Calculated properties

According to r2SCAN+rVV10, AsGeSe in Pnna has a bulk-to-shear modulus ratio of 1.61, a v$_{l}$ of 3.22 km/s, a shear wave velocity of 1.88 km/s, an average speed of sound of 2.08 km/s, a Debye temperature (Θ$_{D}$) of 210 K and a lower limit of lattice thermal conductivity of 0.45 W/(m·K). According to DFT (r2SCAN), CrMgS$_{4}$Sc in Imma has a bulk-to-shear modulus ratio of 2.60, a v$_{l}$ of 6.42 km/s, a shear wave velocity of 3.24 km/s, an average speed of sound of 3.63 km/s, a Debye temperature (Θ$_{D}$) of 397 K and a lower limit of lattice thermal conductivity of 0.97 W/(m·K). At the DFT (r2SCAN) level, BaO$_{9}$Si$_{3}$Sr$_{2}$ in P$\bar{1}$ shows a bulk-to-shear modulus ratio of 1.95, a v$_{l}$ of 5.52 km/s, a shear wave velocity of 3.05 km/s, an average speed of sound of 3.40 km/s, a Debye temperature (Θ$_{D}$) of 415 K and a lower limit of lattice thermal conductivity of 1.1 W/(m·K). At the r2SCAN+rVV10 level, SrCaNi3 in P3m1 (remark: metallic, and in good metals electrons carry most of the heat) shows a bulk-to-shear modulus ratio of 2.13, a v$_{l}$ of 4.05 km/s, a shear wave velocity of 2.18 km/s, an average speed of sound of 2.43 km/s, a Debye temperature (Θ$_{D}$) of 253 K and a lower limit of lattice thermal conductivity of 0.57 W/(m·K). According to DFT (r2SCAN), OSc$_{2}$Sn$_{2}$Sr$_{2}$ in I4/mmm (remark: metallic, and in good metals electrons carry most of the heat) has a bulk-to-shear modulus ratio of 1.40, a v$_{l}$ of 4.74 km/s, a shear wave velocity of 2.87 km/s, an average speed of sound of 3.17 km/s, a Debye temperature (Θ$_{D}$) of 321 K and a lower limit of lattice thermal conductivity of 0.68 W/(m·K). According to DFT (r2SCAN), Hf$_{6}$PSi$_{2}$ in P$\bar{6}$2m (remark: metallic, and in good metals electrons carry most of the heat) has a bulk-to-shear modulus ratio of 1.63, a v$_{l}$ of 4.87 km/s, a shear wave velocity of 2.83 km/s, an average speed of sound of 3.14 km/s, a Debye temperature (Θ$_{D}$) of 354 K and a lower limit of lattice thermal conductivity of 0.84 W/(m·K). At the DFT (r2SCAN) level, NbZn$_{5}$Zr$_{6}$ in Immm (remark: metallic, and in good metals electrons carry most of the heat) shows a bulk-to-shear modulus ratio of 3.14, a v$_{l}$ of 4.73 km/s, a shear wave velocity of 2.24 km/s, an average speed of sound of 2.52 km/s, a Debye temperature (Θ$_{D}$) of 282 K and a lower limit of lattice thermal conductivity of 0.73 W/(m·K). According to DFT (r2SCAN), LaNi4Rh in Cmmm (remark: metallic, and in good metals electrons carry most of the heat) has a bulk-to-shear modulus ratio of 2.41, a v$_{l}$ of 5.14 km/s, a shear wave velocity of 2.66 km/s, an average speed of sound of 2.98 km/s, a Debye temperature (Θ$_{D}$) of 362 K and a lower limit of lattice thermal conductivity of 0.97 W/(m·K). According to DFT (r2SCAN), HfNbTa$_{3}$ in Cmcm (remark: metallic, and in good metals electrons carry most of the heat) has a bulk-to-shear modulus ratio of 3.67, a v$_{l}$ of 4.02 km/s, a shear wave velocity of 1.80 km/s, an average speed of sound of 2.03 km/s, a Debye temperature (Θ$_{D}$) of 227 K and a lower limit of lattice thermal conductivity of 0.60 W/(m·K). According to DFT (r2SCAN), As$_{2}$CaIrRu in I$\bar{4}$m2 (remark: metallic, and in good metals electrons carry most of the heat) has a bulk-to-shear modulus ratio of 3.54, a v$_{l}$ of 3.70 km/s, a shear wave velocity of 1.68 km/s, an average speed of sound of 1.89 km/s, a Debye temperature (Θ$_{D}$) of 212 K and a lower limit of lattice thermal conductivity of 0.56 W/(m·K). According to DFT (r2SCAN), Ag$_{9}$In$_{2}$Sn in P4/mmm (remark: metallic, and in good metals electrons carry most of the heat) has a bulk-to-shear modulus ratio of 3.89, a v$_{l}$ of 3.51 km/s, a shear wave velocity of 1.54 km/s, an average speed of sound of 1.73 km/s, a Debye temperature (Θ$_{D}$) of 195 K and a lower limit of lattice thermal conductivity of 0.52 W/(m·K). At the DFT (r2SCAN) level, C$_{4}$Hf$_{2}$ScTa in P2/m (remark: metallic, and in good metals electrons carry most of the heat) shows a bulk-to-shear modulus ratio of 1.29, a v$_{l}$ of 6.81 km/s, a shear wave velocity of 4.21 km/s, an average speed of sound of 4.64 km/s, a Debye temperature (Θ$_{D}$) of 602 K and a lower limit of lattice thermal conductivity of 1.6 W/(m·K). At the DFT (r2SCAN) level, NTiZnZr in Cmcm (remark: metallic, and in good metals electrons carry most of the heat) shows a bulk-to-shear modulus ratio of 1.52, a v$_{l}$ of 6.84 km/s, a shear wave velocity of 4.05 km/s, an average speed of sound of 4.48 km/s, a Debye temperature (Θ$_{D}$) of 554 K and a lower limit of lattice thermal conductivity of 1.4 W/(m·K). At the DFT (r2SCAN) level, GaPtSc in P$\bar{6}$2m (remark: metallic, and in good metals electrons carry most of the heat) shows a bulk-to-shear modulus ratio of 2.84, a v$_{l}$ of 4.50 km/s, a shear wave velocity of 2.20 km/s, an average speed of sound of 2.47 km/s, a Debye temperature (Θ$_{D}$) of 285 K and a lower limit of lattice thermal conductivity of 0.74 W/(m·K). At the DFT (r2SCAN) level, Ni$_{2}$PdRh in P4/mmm (remark: metallic, and in good metals electrons carry most of the heat) shows a bulk-to-shear modulus ratio of 2.25, a v$_{l}$ of 5.62 km/s, a shear wave velocity of 2.97 km/s, an average speed of sound of 3.32 km/s, a Debye temperature (Θ$_{D}$) of 424 K and a lower limit of lattice thermal conductivity of 1.2 W/(m·K). At the r2SCAN+U level, maricite-type AgMnO$_{4}$V shows a bulk-to-shear modulus ratio of 2.96, a v$_{l}$ of 5.35 km/s, a shear wave velocity of 2.58 km/s, an average speed of sound of 2.90 km/s, a Debye temperature (Θ$_{D}$) of 372 K and a lower limit of lattice thermal conductivity of 1.1 W/(m·K). According to DFT (r2SCAN), Y4IrZn3 in P4/mmm (remark: metallic, and in good metals electrons carry most of the heat) has a bulk-to-shear modulus ratio of 1.99, a v$_{l}$ of 4.29 km/s, a shear wave velocity of 2.35 km/s, an average speed of sound of 2.62 km/s, a Debye temperature (Θ$_{D}$) of 279 K and a lower limit of lattice thermal conductivity of 0.64 W/(m·K). At the DFT (r2SCAN) level, BFeLaN in P4/nmm (remark: metallic, and in good metals electrons carry most of the heat) shows a bulk-to-shear modulus ratio of 2.03, a v$_{l}$ of 5.86 km/s, a shear wave velocity of 3.20 km/s, an average speed of sound of 3.56 km/s, a Debye temperature (Θ$_{D}$) of 447 K and a lower limit of lattice thermal conductivity of 1.2 W/(m·K). At the DFT (r2SCAN) level, AgO$_{6}$Pt$_{3}$ in Cmmm (remark: metallic, and in good metals electrons carry most of the heat) shows a bulk-to-shear modulus ratio of 3.13, a v$_{l}$ of 5.22 km/s, a shear wave velocity of 2.47 km/s, an average speed of sound of 2.78 km/s, a Debye temperature (Θ$_{D}$) of 365 K and a lower limit of lattice thermal conductivity of 1.1 W/(m·K). At the r2SCAN+U level, Ca$_{3}$Cr$_{2}$O$_{12}$Si$_{3}$ in Ia$\bar{3}$d shows a bulk-to-shear modulus ratio of 1.69, a v$_{l}$ of 8.67 km/s, a shear wave velocity of 4.99 km/s, an average speed of sound of 5.54 km/s, a Debye temperature (Θ$_{D}$) of 746 K and a lower limit of lattice thermal conductivity of 2.1 W/(m·K). Experimentally, it has a longitudinal speed of sound of 8.6 km/s (uvarovite (garnet)), a transverse speed of sound of 4.89 km/s (uvarovite (garnet)), a mean speed of sound of 5.44 km/s (measured elastic constants) and a Debye temperature of 733 K (single crystal, from elastic constants, mean sound speed from measured single-crystal elastic constants). According to DFT (r2SCAN), Cu$_{6}$O$_{8}$Zn in Fm$\bar{3}$m (remark: metallic, and in good metals electrons carry most of the heat) has a bulk-to-shear modulus ratio of 4.29, a v$_{l}$ of 6.18 km/s, a shear wave velocity of 2.61 km/s, an average speed of sound of 2.95 km/s, a Debye temperature (Θ$_{D}$) of 381 K and a lower limit of lattice thermal conductivity of 1.2 W/(m·K). At the DFT (r2SCAN) level, La3Rh7Au2 in R-3m (remark: metallic, and in good metals electrons carry most of the heat) shows a bulk-to-shear modulus ratio of 3.24, a v$_{l}$ of 4.35 km/s, a shear wave velocity of 2.03 km/s, an average speed of sound of 2.29 km/s, a Debye temperature (Θ$_{D}$) of 257 K and a lower limit of lattice thermal conductivity of 0.67 W/(m·K). At the r2SCAN+U level, MoNb$_{9}$O$_{25}$ in C2 shows a bulk-to-shear modulus ratio of 2.40, a v$_{l}$ of 7.39 km/s, a shear wave velocity of 3.83 km/s, an average speed of sound of 4.28 km/s, a Debye temperature (Θ$_{D}$) of 532 K and a lower limit of lattice thermal conductivity of 1.5 W/(m·K). At the r2SCAN+rVV10 level, S$_{5}$Ta in P2$_{1}$/m (remark: metallic, and in good metals electrons carry most of the heat) shows a bulk-to-shear modulus ratio of 1.86, a v$_{l}$ of 3.61 km/s, a shear wave velocity of 2.02 km/s, an average speed of sound of 2.25 km/s, a Debye temperature (Θ$_{D}$) of 241 K and a lower limit of lattice thermal conductivity of 0.55 W/(m·K). At the r2SCAN+U level, FeMgO$_{14}$P$_{4}$V in P1 shows a bulk-to-shear modulus ratio of 1.58, a v$_{l}$ of 6.52 km/s, a shear wave velocity of 3.82 km/s, an average speed of sound of 4.23 km/s, a Debye temperature (Θ$_{D}$) of 545 K and a lower limit of lattice thermal conductivity of 1.5 W/(m·K). At the DFT (r2SCAN) level, NbVMn in Amm2 (remark: metallic, and in good metals electrons carry most of the heat) shows a bulk-to-shear modulus ratio of 1.91, a v$_{l}$ of 5.83 km/s, a shear wave velocity of 3.24 km/s, an average speed of sound of 3.60 km/s, a Debye temperature (Θ$_{D}$) of 439 K and a lower limit of lattice thermal conductivity of 1.1 W/(m·K). At the r2SCAN+rVV10 level, Sr5As3F in I4/mcm shows a bulk-to-shear modulus ratio of 1.60, a v$_{l}$ of 4.19 km/s, a shear wave velocity of 2.45 km/s, an average speed of sound of 2.71 km/s, a Debye temperature (Θ$_{D}$) of 265 K and a lower limit of lattice thermal conductivity of 0.54 W/(m·K). At the DFT (r2SCAN) level, Ni$_{8}$Rh$_{2}$Zn in C2/m (remark: metallic, and in good metals electrons carry most of the heat) shows a bulk-to-shear modulus ratio of 2.20, a v$_{l}$ of 5.88 km/s, a shear wave velocity of 3.13 km/s, an average speed of sound of 3.49 km/s, a Debye temperature (Θ$_{D}$) of 462 K and a lower limit of lattice thermal conductivity of 1.3 W/(m·K). According to r2SCAN+rVV10, K2HgGeSe4 in I-42m has a bulk-to-shear modulus ratio of 1.87, a v$_{l}$ of 3.00 km/s, a shear wave velocity of 1.68 km/s, an average speed of sound of 1.87 km/s, a Debye temperature (Θ$_{D}$) of 185 K and a lower limit of lattice thermal conductivity of 0.39 W/(m·K). At the DFT (r2SCAN) level, La$_{3}$O$_{7}$Os in Cmcm shows a bulk-to-shear modulus ratio of 1.93, a v$_{l}$ of 5.39 km/s, a shear wave velocity of 2.98 km/s, an average speed of sound of 3.32 km/s, a Debye temperature (Θ$_{D}$) of 405 K and a lower limit of lattice thermal conductivity of 1.1 W/(m·K). At the DFT (r2SCAN) level, C15 CaNi$_{2}$ (remark: metallic, and in good metals electrons carry most of the heat) shows a bulk-to-shear modulus ratio of 2.26, a v$_{l}$ of 5.25 km/s, a shear wave velocity of 2.77 km/s, an average speed of sound of 3.09 km/s, a Debye temperature (Θ$_{D}$) of 373 K and a lower limit of lattice thermal conductivity of 0.98 W/(m·K). At the DFT (r2SCAN) level, Au$_{2}$GaSrZn in I$\bar{4}$m2 (remark: metallic, and in good metals electrons carry most of the heat) shows a bulk-to-shear modulus ratio of 4.54, a v$_{l}$ of 3.18 km/s, a shear wave velocity of 1.31 km/s, an average speed of sound of 1.48 km/s, a Debye temperature (Θ$_{D}$) of 159 K and a lower limit of lattice thermal conductivity of 0.42 W/(m·K).